Simulation summary

Formula & Symmetry & Case & Functional & Remark & Result & lab value \\
\hline
Cs4K3RbCd8Sb4As4 & P1 & - & hybrid DFT (HSE06) & - & ΔE_mix vs. P1 CsRbCd2SbAs and P1 CsKCd2SbAs -0.198 meV atom⁻¹ & - \\
L12 Au3Cu & - & rhenium atom occupying a copper lattice site, 1 out of 8 & DFT (r2SCAN) & - & lattice parameter a 4.019 Å; ⟨dNN⟩ (dopant site, 12-fold coordination) 2.846 Å; change in cell volume per atom 0.558 % & - \\
Ti4VO8 & C2/m & neutral Ti vacancy (site 1 of 3), 26-atom cell, from the pure elements & GAM & doubtful: it includes the strain energy of another functional's geometry & E_form 1.85 eV & - \\
indium monoantimonide-IV & Cmcm & (110)-oriented surface, 8.7 Å slab & DFT (LDA) & doubtful: the cells may differ in a second way, such as a distortion that only some of them made, so their differences needn't come from the stated change & work function Φ 4.60 eV & InSb (F-43m): work function = 4.75 eV (single crystal, (110) face, n-type) \\
Nb2VRh & P42/mmc & - & hybrid DFT (HSE06) & - & average DOS within approximately ±0.4 eV of the Fermi level 0.618 states/eV per atom & - \\
BaCe2ZnS5 & I4/mcm & neutral Ba vacancy, 36-atom cell, from the pure elements & MACE-MPA-0 (machine-learned potential) & - & E_form 3.89 eV & - \\
alpha-NbPd3 & - & indium atom occupying a niobium lattice site, 1 out of 9 & DFT-PBEsol & - & ΔE_sub 0.01 eV & - \\
Hf4ZrSe10 & C2/m & neutral Hf vacancy (site 2 of 2), 45-atom cell, from the pure elements & MACE-MPA-0+D3(BJ) (machine-learned potential) & doubtful: the cell, or its vacuum, may be too small for this result & E_form 6.52 eV & - \\
V2FeS4 & C2/m & - & DFT (r2SCAN) & - & cell volume per atom 15.6 Å^3/atom & - \\
SrNiCu2Ga4 & R-3m & (10-10)-oriented surface, 4.7 Å slab & DFT-PBEsol & doubtful & average DOS within approximately ±0.2 eV of the Fermi level 0.390 states/eV per atom & - \\
Y4RuIr2 & R-3m & neutral native iridium interstitial, pure-element reservoirs, 28-atom supercell & DFT-PBEsol & - & E_form -0.91 eV & - \\
Cu2HgGeS3Te & Cm & - & hybrid DFT (HSE06) & - & min. internuclear distance 2.253 Å & - \\
Cs4ZnCd3As4 & I-42m & - & PET-OMAD-S (machine-learned potential) & - & transverse elastic wave velocity in the polycrystal 1.560 km/s; Debye temperature ΘD from the average sound velocity 165.9 K & - \\
Mn2PdNi9 & P4/mmm & Fe substituting for Mn, 12.5% Fe & DFT (r2SCAN) & - & average DOS within approximately ±0.4 eV of the Fermi level 0.793 states/eV per atom; degree of spin polarisation around EF -53.64 %; total spin magnetic moment of the cell 54.32 μ_B; largest on-site spin moment 3.603 μ_B & - \\
Bi2Te2Se & P21/m & (010)-oriented surface, 8.7 Å slab & HISS & - & calculated direct gap Eg,dir 1.331 eV & Bi2Te2Se (R-3m): band gap = 0.3 eV (n-type) \\
BaMnFeP2 & I-4m2 & (100)-oriented surface, 7.6 Å slab & DFT-PBEsol & - & average DOS within approximately ±0.2 eV of the Fermi level 0.725 states/eV per atom; degree of spin polarisation around EF -47.61 %; largest on-site spin moment 2.587 μ_B & - \\
Y2PTe & R3m & Zr substituting for Y (3-fold site), 1 in 14 & hybrid DFT (HSE06) & - & average DOS within approximately ±0.4 eV of the Fermi level 0.352 states/eV per atom & - \\
Ti4Nb3 & I4/mmm & (110)-oriented surface, 4.6 Å slab & DFT-PBEsol & - & surface energy per unit area 2.04 J/m2 & - \\
Ni5Cu6 & C2/m & (100)-oriented surface, 12.2 Å slab & MS-PBEl & doubtful: it includes the strain energy of another functional's geometry & surface energy per unit area 2.45 J/m2 & - \\
SnSiGe2Se8 & C2 & - & hybrid DFT (HSE06) & - & Hill-averaged shear modulus GH 11.65 GPa; aggregate Young's modulus Y (VRH) 28.59 GPa; ΔE_mix vs. C2 SnGe3Se8 and C2 SnSi3Se8 1.117 meV atom⁻¹; Poisson's ratio (Voigt–Reuss–Hill average) 0.227; polycrystalline longitudinal sound velocity 2.753 km/s; transverse elastic wave velocity in the polycrystal 1.636 km/s & - \\
GaAl3P3As & Pm & neutral arsenic-site vacancy, periodic cell with 32 atoms & AK13 & - & calculated E_LUMO − E_HOMO 0.221 eV & - \\
Mg2Zn5S7 & R3m & neutral S vacancy (site 3 of 7), 42-atom cell, from the pure elements & PET-OMat-S (machine-learned potential) & - & E_form 3.74 eV & - \\
Ni3GeSi2 & P21/m & neutral germanium on the nickel site (next to 2 Ge, 4 Ni and 4 Si), pure-element reservoirs, 24-atom supercell & hybrid DFT (HSE06) & doubtful: it includes the strain energy of another functional's geometry & E_form 3.85 eV & - \\
Ir2Ag3PtNi2Al8 & Amm2 & - & vdW-DF2 & doubtful: it includes the strain energy of another functional's geometry & ΔHf -0.39 eV/atom & - \\
Mn2FeGa & Fm-3m & - & MACE-MPA-0 (machine-learned potential) & - & bulk modulus K 136 GPa & - \\
K2HOCl & P21/m & - & SevenNet-0 (machine-learned potential) & - & Hill-averaged shear modulus GH 5.70 GPa; aggregate Young's modulus Y (VRH) 15.23 GPa; Poisson's ratio (Voigt–Reuss–Hill average) 0.335; polycrystalline longitudinal sound velocity 3.444 km/s; transverse elastic wave velocity in the polycrystal 1.716 km/s; Debye temperature ΘD from the average sound velocity 203.4 K & - \\
KTaN2 & I-42d & - & DFT (r2SCAN) & - & calculated E_gap 3.07 eV & KTaN2 (Pbca): band gap = 2.5 eV (powder, diffuse reflectance) \\
LiLa2TaO6 & R-3 & (11-20)-oriented surface, 8.5 Å slab & DFT (r2SCAN) & doubtful: the cells may differ in a second way, such as a distortion that only some of them made, so their differences needn't come from the stated change & ionisation energy 6.46 eV & - \\
La2Au2Ga & P4/mbm & - & DFT (r2SCAN) & - & cell volume per atom 25.8 Å^3/atom & - \\
TiTaSn & I4/mmm & - & PET-OMAD-S (machine-learned potential) & without LO-TO splitting & ω_max(Γ) 259 cm^-1 & - \\
Nb2Pt2Ag5Pd3 & Cm & - & hybrid DFT (HSE06) & - & calculated E_gap 0.00 eV & - \\
Nb2Mn3Rh & P63/mmc & neutral manganese-site vacancy, periodic cell with 36 atoms & DFT (r2SCAN) & doubtful: the result may have an error that comes from the set-up or the analysis & average displacement of first-nearest-neighbor atoms away from the defect site -0.091 Å & - \\